Simulation summary

| compound | symmetry | system | expt. | functional | remark | B_0 [GPa] |
|---|---|---|---|---|---|---|
| Ga2PAs | P-4m2 | on the lattice of Al2PAs | - | PBE+D4 | - | 76 |
| Ti2SSe3 | P3m1 | - | - | optB88-vdW | - | 40 |
| bcc iron | Im-3m | - | bulk modulus = 172 GPa (α, 293 K) | revTPSS | - | 227 |
| MgSiN2 (magnesium silicon nitride) | R3m | lattice fixed to that of MgGeN2 | unstrained MgSiN2 (Pna21): bulk modulus = 184 GPa (powder) | MACE-MPA-0 (machine-learned potential) | - | 85 |
| Ba2AlTaO6 (barium aluminum tantalate) | Fm-3m | relaxed from R-3 | - | r2SCAN+D3(BJ) | - | 182 |
| Mg3ZnO4 | Pm-3m | - | - | CHGNet 0.3.0 (machine-learned potential) | - | 133 |
| β1-Cu3Al | - | - | - | MACE-MPA-0 (machine-learned potential) | - | 133 |
| GeSi3 | P-4m2 | - | - | vdW-DF-cx | - | 82 |
| Li2AgSn | Fm-3m | - | - | DFT (PBEsol) | - | 48 |
| ZrSn2Si3O12 | P1 | - | - | SevenNet-l3i5+D3(BJ) (machine-learned potential) | - | 32 |
| Li2SbNbO6 | R-3 | - | - | CHGNet 0.3.0 (machine-learned potential) | - | 129 |
| YIn2GaN4 | I4/mmm | - | - | MACE-MPA-0 (machine-learned potential) | - | 160 |
| YAl2N3 | P21/m | - | - | DFT (PBEsol) | - | 150 |
| VCoSi | F-43m | - | - | MACE-MPA-0 (machine-learned potential) | - | 193 |
| SrCoSO | Cmcm | - | - | MACE-MPA-0 (machine-learned potential) | not the ground state | 66 |
| TiNbB4 | P6/mmm | - | - | r2SCAN meta-GGA | - | 278 |
| InGa3N3As | Amm2 | - | - | GFN1-xTB (tight binding) | - | 82 |
| Cu2GeHfO4 | P-3m1 | - | - | MACE-MPA-0 (machine-learned potential) | - | 130 |
| Hf2GeSiO8 | I-4m2 | - | - | PET-OMat-S (machine-learned potential) | - | 209 |
| Al4P3As | Amm2 | - | - | DFT (PBE) | - | 79 |
| Na2ZnSnO4 | P-1 | - | - | MACE-MPA-0+D3(BJ) (machine-learned potential) | - | 102 |
| beta′-ZnAg | - | - | - | DFT (PBEsol) | - | 116 |
| InGa3Sb4 | Pmm2 | - | - | PET-OMAD-S (machine-learned potential) | - | 47 |
| ScAlN2 | P3m1 | - | - | DFT (PBEsol) | - | 167 |